Calculated properties

Sc6GaN7 [Immm], biaxial ε_∥ = -0.5%, (001) plane / GGA-PBEsol / energy relative to the unstrained cell 0.919 meV/atom / mean in-plane stress, positive in tension -2.458 GPa
NiSn [Pnma], -2.25% uniaxial strain along [001] / LDA / lowest optical phonon at the zone centre (negative if imaginary) 83.95 cm⁻¹
Hf4S3Te3Se2, sheet, +2% biaxial strain in its plane / GGA-PBE / energy relative to the unstrained cell 6.745 meV/atom / mean in-plane stress, positive in tension 1.230 N/m
Mo6RuNi [Pm-3], -1.5% axial strain in the [001] direction / GGA-PBEsol / density of states within about 0.2 eV of the Fermi level 1.268 states/eV per atom / energy relative to the unstrained cell 4.573 meV/atom / uniaxial stress, positive in tension -6.619 GPa
Al2Cu [P-3m1], +2% biaxial strain in the (0001) plane / WC (remark: doubtful) / mean Fermi velocity 9.896 10⁵ m/s / energy relative to the unstrained cell 6.630 meV/atom
W3Ni [Pm-3m] / PET-OMat-S (machine-learned potential) / longitudinal speed of sound in a polycrystal 4.638 km/s / transverse speed of sound in a polycrystal 1.923 km/s / elastic Debye temperature 263.4 K
ZnSnS2 [P4mm] / rev-vdW-DF2 / volume 23.0 Å³/atom
ordered Rb0.5Na0.5PbCl3 [P4/mmm] / MACE-MPA-0 (machine-learned potential) / lowest optical phonon at the zone centre (negative if imaginary) -93.09 cm⁻¹
ordered CsCl0.25Br0.75 [Cmmm], biaxial ε_∥ = -1.5%, (001) plane / GGA-PBE (remark: doubtful) / hole mass (harmonic mean over directions) 1.627 m_e
ScInAlN3 [P3m1], P3m1-type order, 17% pairs of dissimilar atoms / r²SCAN / density 5.887 g/cm³ / mean distance to the nearest neighbour 2.179 Å / lattice constant a 3.121 Å / lattice constant c 30.60 Å
VHfCN [P4/mmm] / GGA-PBEsol (remark: doubtful) / net moment 0.04 μB/atom
Ca3SnCl8 [P3m1] / rev-vdW-DF2 / mean electron mass 0.62 m_e
NiAs-type CrTe / AM05 (remark: not the ground state) / net moment 0.00 μB/atom; vs measured: saturation moment per atom 1.25 μB
Ga5BN3P3 [Cm] / GGA-PBEsol / volume 14.2 Å³/atom
ordered GaSe0.5S0.5, 2D sheet, in-plane strain: -1%, biaxial / revPBE (remark: doubtful) / ionization energy 6.19 eV
ZrSnSe4 [P-4m2], lattice fixed to that of ZrSnS4 / LDA / density of states within about 0.2 eV of the Fermi level 0.191 states/eV per atom
GaAl3N4 [P3m1], -1% biaxial strain in the (0001) plane / GLLB-SC / calculated band gap 5.31 eV; vs measured: Al0.75Ga0.25N (alloy, wurtzite, P63mc): band gap 5.25 eV (film, 300 K, deep-UV photoluminescence)
ordered CdS0.4Se0.4Te0.2 [R-3m] / PET-OMat-S (machine-learned potential) / energy of formation -0.43 eV/atom
Cd5Al3 [Amm2] / GGA-PBEsol / longest distance from Cd to its first shell of neighbours 3.137 Å
In2GaSb3 [I-4m2] / PET-OMat-S+D3(BJ) (machine-learned potential) / elastic constant C44 28.62 GPa / Poisson's ratio (Hill average) 0.299 / Vickers hardness (empirical estimate) 3.100 GPa / longitudinal speed of sound in a polycrystal 3.581 km/s / transverse speed of sound in a polycrystal 1.916 km/s / elastic Debye temperature 198.8 K
BAlAs2 [P3m1] / GGA-PBEsol (remark: doubtful: the gap is so narrow that the bands may be crossed or inverted) / calculated smallest direct gap 0.344 eV
ZnS [P6_3mc], biaxial ε_∥ = +0.8%, (11-20) plane / GLLB-SC / mean electron mass 0.20 m_e; vs measured: unstrained ZnS (hexagonal (C6v)): electron mass 0.28 m_e (single crystal)
InSn2NbO6 [P4/mmm], lattice fixed to that of InPb2NbO6 / HSE06@PBE (remark: doubtful: the step to a band edge, which was taken from another method's bands, may not hold here) / calculated band gap 2.51 eV
Ag5Ti2F13 [C2/m], +1% biaxial strain in the (001) plane / HSE / calculated band gap 3.61 eV
In2GaAlSe6, sheet / GGA-PBEsol / lattice constant a 3.800 Å / lattice constant b 11.49 Å / mean distance to the nearest neighbour 2.484 Å / height between the outermost atoms 3.731 Å / shortest distance from Se to its first shell of neighbours 2.338 Å / longest distance from Se to its first shell of neighbours 2.708 Å
ordered W0.5Mo0.5SeTe [P-6m2], biaxial ε_∥ = +1.5%, (0001) plane / LDA / calculated band gap 0.29 eV
rock-salt ScN [Fm-3m], biaxial ε_∥ = +3%, (111) plane / GGA-PBEsol / volume 11.7 Å³/atom; vs measured: unstrained ScN (Fm-3m): volume 10.94 Å³/atom (diffraction)
NaN3 [C2/m], at 4.5 GPa / GW (G0W0@PBE) / calculated smallest direct gap 8.158 eV
2H-MoTe2, at 1 GPa / GW (G0W0@PBE) / calculated band gap 0.93 eV; vs measured: MoTe2 (P63/mmc) at ambient pressure: band gap 1.0 eV (indirect, bulk)
IrCo7 [Fmmm] / PET-OMat-S (machine-learned potential) / volume 11.4 Å³/atom
Mo3InTe3 [P63/m], -3% biaxial strain in the (0001) plane / r²SCAN / lattice constant a 9.329 Å / lattice constant c 4.627 Å / density 7.480 g/cm³ / mean distance to the nearest neighbour 2.823 Å / shortest distance from Mo to its first shell of neighbours 2.628 Å / longest distance from Mo to its first shell of neighbours 2.886 Å; vs measured: unstrained Mo3InTe3 (Tl2Mo6Se6 type, P63/m): a = 9.326, c = 4.59 Å (powder, X-ray diffraction)
HfZr2Ti3N6 [C2/m], biaxial ε_∥ = -0.5%, (001) plane / BLYP / calculated band gap 0.00 eV